First-principles data

HSE06 predicts that ScPdNiGa (F-43m) has a N(E) within ~0.2 eV of EF of 0.394 states/eV per atom and an average Fermi velocity of 7.685 10⁵ m/s. GGA-PBEsol predicts that Y3Co3Sn (Cmcm) has a cell volume per atom of 19.2 Å^3/atom. MACE-MPA-0 (machine-learned potential) gives Cu2BiInSe4 (I-42m) a ΔHf of -0.31 eV per atom. MACE-MPA-0 (machine-learned potential) predicts that Au2Pt7 (P-31m) (remark: without LO-TO splitting) has a maximum zone-center phonon frequency (no LO-TO splitting) of 145 cm-1. r²SCAN predicts that Cu2PbSe2Te (Imm2) has a N(E) within ~0.2 eV of EF of 0.589 states/eV per atom. HLE17 predicts that ScAuIn5 (P4/mmm) (uniaxial [001] strain of -3%, laterally clamped) has a N(E) within ~0.2 eV of EF of 0.474 states/eV per atom. GGA-PBEsol predicts that InS2 (P-3m1) has a N(E) within ~0.2 eV of EF of 0.643 states/eV per atom and an average Fermi velocity of 5.618 10⁵ m/s. GGA-PBEsol predicts that Fe3PtPd2Ni2 (Amm2) has a maximum first-shell Fe–neighbour separation r_max of 2.746 angstrom. HSE06 gives Pd4Zn3Al (I4/mmm) a ΔHf of -0.81 eV per atom. GGA-PBEsol gives Cu2NiO2 (C2/c) (ferromagnetic alignment) a magnetic moment of 0.40 Bohr magnetons per atom. M06-SX predicts that tin selenide (P21/m) (remark: doubtful) has an electron effective mass m* of 0.16 m₀. r²SCAN gives La2TaNbO8 (P-1) an electron effective mass m* of 2.75 m₀. GGA-PBEsol predicts that RhCuAl6 (P-6m2) has a N(E) within ~0.2 eV of EF of 0.348 states/eV per atom. r²SCAN+D3(BJ) gives TaNbW6S12Se4 (Imm2) a calculated bandgap energy of 0.00 eV. MS2 gives Pb5STe4 (R-3m) (biaxial ε∥ = +2.25%, (11-20) plane) an electron effective mass m* of 0.14 m₀. AM05 gives PbCdSe2 (Pmc21) an electron effective mass m* of 0.53 m₀. HSE06 predicts that CoCu3 (Pm-3m) (spins up-up-down-down) (remark: doubtful) has an energy referenced to the solution from a parallel initial spin alignment of -12.46 meV per Co atom. optPBE-vdW gives Ca2Co2CuO5 (Amm2) (remark: doubtful: it includes the strain energy of another functional's geometry) a ΔHf of -1.79 eV per atom. GGA-PBEsol gives MnRh2S4 (Fd-3m) a bulk modulus B of 94 GPa. r²SCAN gives Mg6RhPt5 (Cmmm) (-1.5% strain applied along the [010] axis) a length of lattice vector a of 4.303 angstrom, a unit cell dimension b of 12.79 angstrom, a c-axis length of 6.628 angstrom, a calculated density of 11.14 g/cm³, an average distance from each atom to its closest neighbor of 2.689 angstrom and a minimum first-shell coordination distance d_min of Mg of 2.680 angstrom. r²SCAN predicts that Sc3CuO (P4/mbm) has a length of lattice vector a of 6.050 angstrom, a c-axis length of 4.420 angstrom, a calculated density of 4.402 g/cm³ and an average distance from each atom to its closest neighbor of 2.310 angstrom. r²SCAN predicts that NaCl-type mercury telluride has a cell volume per atom of 28.3 Å^3/atom. When HgTe (F-43m) is measured, the volume is 33.85 Å³/atom (diffraction). B1WC predicts that SrMgSSe (R3m) has a calculated bandgap energy of 3.31 eV. r²SCAN gives potassium uranate (I4/mmm) a static dielectric constant of 11.9. LAK gives Ca6Si2NF (Fm-3m) an electron effective mass m* of 0.12 m₀. SCAN gives Nb2Ir3Ru3 (P-3m1) a N(E) within ~0.4 eV of EF of 0.930 states/eV per atom. HSE06 predicts that Ca4HfZr3S12 (Pm) has a calculated density of 3.810 g/cm³, an average distance from each atom to its closest neighbor of 2.576 angstrom, a length of lattice vector a of 8.363 angstrom, a unit cell dimension b of 3.719 angstrom, a c-axis length of 13.97 angstrom and a β (conventional cell) of 90.11 degrees. rMS-RPBEl gives InZr3Bi5 (P6/mmm) (remark: doubtful) a N(E) within ~0.2 eV of EF of 0.654 states/eV per atom. SCAN+rVV10 predicts that MnPd5As (P4/mmm) (UUD spin structure) has a magnetic moment of 0.21 Bohr magnetons per atom. GGA-PBEsol gives Ni4AgGa (Cmmm) a N(E) within ~0.2 eV of EF of 1.244 states/eV per atom, an isotropic shear modulus μ (Hill approximation) of 62.59 GPa, a Young's modulus (Voigt–Reuss–Hill average) of 169.1 GPa, a VRH Poisson's ratio of 0.351, a longitudinal sound velocity vl (polycrystalline) of 5.319 km s⁻¹ and a speed of sound (shear waves, polycrystal) of 2.551 km s⁻¹. GGA-PBEsol gives Cu5Ir (Amm2) a cell volume per atom of 11.9 Å^3/atom. r²SCAN gives alpha-Ti3Au (Pm-3m) (remark: without LO-TO splitting) a maximum zone-center phonon frequency (no LO-TO splitting) of 262 cm-1.